DFT results

Compound & Space group & System & Method & Result & measured \\
\hline
rutile SnO2 & P42/mnm & +1.5% biaxial strain in the (001) plane & LDA & cell volume per atom 12.0 A^3/atom & unstrained SnO2 (P42/mnm): volume = 11.91 Å³/atom (diffraction) \\
TiMo5Pt2 & P-4m2 & - & PET-OMat-S (machine-learned potential) & Voigt–Reuss–Hill shear modulus 71.76 GPa; VRH-averaged elastic modulus E 195.2 GPa; c$_{11}$ 375.9 GPa; c$_{12}$ 170.4 GPa; c$_{13}$ 157.6 GPa; c$_{33}$ 373.4 GPa & - \\